MACE-MPA-0 (machine-learned potential) gives Ag2ClI (R-3m) a bulk modulus of 35 GPa.
r2SCAN meta-GGA gives a sheet of GeSb2STe3 (-3% uniaxial strain in its plane, at right angles to a shortest lattice vector) (remark: doubtful) an ionization energy of 4.94 eV.
DFT-LDA predicts that FePb2Ru3Zn2 (I4mm) has a magnetic moment per atom of 0.36 μB per atom.
DFT (PBEsol) predicts that GePb3C3Sn (Pmm2) has a mean atomic volume of 20.4 A^3/atom.
PET-OMAD-S (machine-learned potential) predicts that AlGaInP3 (Imm2) has a ΔEf of -0.38 eV/atom.
DFT (PBE) gives Hf2N5NbZr2 (I4/mmm) (+1% equibiaxial strain in (110)) an a-axis lattice constant of 3.213 Å, a length of lattice vector c of 23.02 Å, a ρ_calc of 9.820 g/cm3, a mean NN distance of 2.244 Å, a shortest N–X distance (X in the first shell) of 2.209 Å and a first-shell N bond distance (max.) of 2.367 Å.
r2SCAN meta-GGA gives W2Mn3Si (P63/mmc) (spins ferromagnetic) a magnetic moment per atom of 0.83 μB per atom.
WC predicts that Pb2STe (C2/m) (-1.5% [001] uniaxial strain) has a calculated lowest direct bandgap of 0.481 eV.
rev-vdW-DF2 gives AuCl6LiTa (R3) (at 1 GPa) an a-axis lattice constant of 6.351 Å, a length of lattice vector c of 17.04 Å, a ρ_calc of 5.002 g/cm3, a mean NN distance of 2.420 Å, a shortest Cl–X distance (X in the first shell) of 2.377 Å and a first-shell Cl bond distance (max.) of 2.603 Å.
DFT (PBE) gives a two-dimensional structure of Br4NiSn (in the CoNiBr4 lattice) a largest on-site spin moment of 1.306 μB.
DFT (PBE) gives Al2O6PbSr (P4/mmm) a D(E) averaged from about 0.2 eV below to about 0.2 eV above EF of 0.537 states/eV per atom.
GFN1-xTB (tight binding) predicts that CuPt-ordered GaInP2 (R3m) (+1% [0001] uniaxial strain) (remark: without LO-TO splitting) has a maximum zone-center phonon frequency (no LO-TO splitting) of 341 1/cm. As measured, unstrained GaInP2 (alloy, F-43m) has a highest zone-centre phonon of 372 cm⁻¹ (infrared transmission).
r2SCAN meta-GGA gives NbWC (P4/nmm) a mean atomic volume of 13.1 A^3/atom.
PET-MAD-S 1.6 (machine-learned potential) gives LiInO2 (I41/amd) a lowest Γ-point phonon frequency excluding acoustic modes (imaginary reported as negative) of 121.7 1/cm.
vdW-DF-cx predicts that CaSc2HfO6 (R32) has a directionally averaged hole effective mass (harmonic mean) of 0.785 m0.
DFT (PBEsol) predicts that InOSeY (R3m) has a mean atomic volume of 22.6 A^3/atom.
DFT (PBEsol) predicts that Cu2SeTe (P-6m2) (+1.6% uniaxial strain along [0001]) (remark: without LO-TO splitting) has a maximum zone-center phonon frequency (no LO-TO splitting) of 178 1/cm.
DFT (PBE) gives Cu3MnN (P4/mmm) (remark: not the ground state) a magnetic moment per atom of 0.59 μB per atom.
r2SCAN+rVV10 gives Ti2Ni (I4/mcm) a calculated band gap of 0.00 eV.
DFT-LDA predicts that In3Ga2Al2P7 (R3m) has an electron effective mass of 0.12 m0.
HSE06@PBE gives NaSb2Se4Tl (C2/m) (+2% [001] uniaxial strain) a calculated band gap of 0.43 eV.
DFT (PBE) gives CoGa5Tb (P4/mmm) a D(E) averaged from about 0.2 eV below to about 0.2 eV above EF of 0.913 states/eV per atom, a spin polarization near EF of -68.80 % and a largest on-site spin moment of 5.742 μB.
rigid-ion Morse (force field) gives O4SiTi (Pmn21) (remark: without LO-TO splitting) a maximum zone-center phonon frequency (no LO-TO splitting) of 956 1/cm.
DFT (PBE) gives CuO2 (Fd-3m) a mean atomic volume of 11.8 A^3/atom. In experiments on CuO2 (Fmmm), the volume is 18.93 Å³/atom (diffraction).